First-principles data

Compound & Space group & System & experiment & Functional & Remark & Cell volume per atom [Å³/atom] \\
\hline
triclinic C$_4$H$_{10}$Br$_2$CuN$_{10}$ & P-1, No. 2 & under 4 GPa pressure & C4H10Br2CuN10 (P-1) at ambient pressure: volume 11.06 Å³/atom (295 K, diffraction) & r2SCAN+rVV10 & - & 9 \\
orthorhombic Rh$_6$Zn$_3$Al$_2$Ga & Cmmm, No. 65 & - & - & DFT (r2SCAN) & - & 13 \\
SeS & P1 & +2% biaxial strain in the (001) plane & - & PET-MAD-S 1.6+D3(BJ) (machine-learned potential) & doubtful: it relaxed to a cell whose proportions differ from the given one's by over 8% & 28 \\
pre-perovskite lead titanium oxide & I4/m, No. 87 & - & volume 14.65 Å³/atom (293 K, diffraction) & DFT-PBEsol & - & 14 \\
LaCrO4 & I41/a & - & - & DFT-PBEsol & - & 13 \\
hexagonal Ba$_9$Te$_2$SeC$_9$ & P-62m, No. 189 & - & - & DFT (r2SCAN) & - & 28 \\
tetragonal MnFe$_2$Sn & P4/mmm, No. 123 & - & - & MACE-MPA-0 (machine-learned potential) & doubtful: it relaxed to a cell whose proportions differ from the given one's by over 8% & 14 \\
Ta3Rh & Cmcm & - & - & DFT-PBEsol & - & 16 \\
Fe2CoMn3 & P2/m & - & - & DFT-PBEsol & - & 10 \\
InAl3STe5 & Cm & at 4.5 GPa & - & r2SCAN+rVV10 & - & 26 \\
rhombohedral Li$_4$HgP$_2$ & R-3m, No. 166 & - & - & DFT-PBEsol & - & 19 \\
trigonal U$_2$AsN$_2$ & P-3m1, No. 164 & - & - & SevenNet-0 (machine-learned potential) & - & 17 \\